{"compound": "K2Cd2OSe2", "space_group": "C2/m", "method": "r2SCAN+rVV10", "ω_max [1/cm]": 639, "highest zone-center longitudinal optical phonon frequency [1/cm]": 639, "mean vibrational frequency [1/cm]": 142, "Debye temperature from the mean phonon frequency [K]": 273, "widest phononic band gap [1/cm]": 358, "ZPE [meV per atom]": 26.5}
{"compound": "VOF3", "space_group": "Pc", "method": "r2SCAN+rVV10", "ω_max [1/cm]": 1057, "highest zone-center longitudinal optical phonon frequency [1/cm]": 1057, "mean vibrational frequency [1/cm]": 370, "Debye temperature from the mean phonon frequency [K]": 710, "widest phononic band gap [1/cm]": 196, "ZPE [meV per atom]": 68.8}
{"compound": "NiTi4S8", "space_group": "C2/m", "method": "DFT (r2SCAN)", "ω_max [1/cm]": 408, "mean vibrational frequency [1/cm]": 236, "Debye temperature from the mean phonon frequency [K]": 453, "widest phononic band gap [1/cm]": 0, "ZPE [meV per atom]": 43.9, "cv at 298 K [J g⁻¹ K⁻¹]": 0.569}
{"compound": "SrLaAsTe", "space_group": "R3m", "method": "r2SCAN+rVV10", "ω_max [1/cm]": 197, "highest zone-center longitudinal optical phonon frequency [1/cm]": 197, "mean vibrational frequency [1/cm]": 112, "Debye temperature from the mean phonon frequency [K]": 215, "widest phononic band gap [1/cm]": 0, "ZPE [meV per atom]": 20.9}
{"compound": "Ba3ZnRu2O9", "space_group": "P63/mmc", "method": "DFT (r2SCAN)", "ω_max [1/cm]": 758, "mean vibrational frequency [1/cm]": 296, "Debye temperature from the mean phonon frequency [K]": 568, "widest phononic band gap [1/cm]": 22, "ZPE [meV per atom]": 55.1, "cv at 298 K [J g⁻¹ K⁻¹]": 0.372, "measured": "Debye temperature = 390 K (polycrystal, calorimetric, heat capacity)"}
{"compound": "CaSc2S4", "space_group": "Pnma", "method": "DFT (r2SCAN)", "ω_max [1/cm]": 418, "highest zone-center longitudinal optical phonon frequency [1/cm]": 418, "mean vibrational frequency [1/cm]": 216, "Debye temperature from the mean phonon frequency [K]": 414, "widest phononic band gap [1/cm]": 0, "ZPE [meV per atom]": 40.2}
{"compound": "Nb3O7F", "space_group": "Cm", "method": "DFT (r2SCAN)", "ω_max [1/cm]": 999, "highest zone-center longitudinal optical phonon frequency [1/cm]": 990, "mean vibrational frequency [1/cm]": 380, "Debye temperature from the mean phonon frequency [K]": 729, "widest phononic band gap [1/cm]": 0, "ZPE [meV per atom]": 70.7}
{"compound": "BaGe", "space_group": "Cmcm", "method": "DFT (r2SCAN)", "ω_max [1/cm]": 187, "mean vibrational frequency [1/cm]": 100, "Debye temperature from the mean phonon frequency [K]": 192, "widest phononic band gap [1/cm]": 33, "ZPE [meV per atom]": 18.6, "cv at 298 K [J g⁻¹ K⁻¹]": 0.232}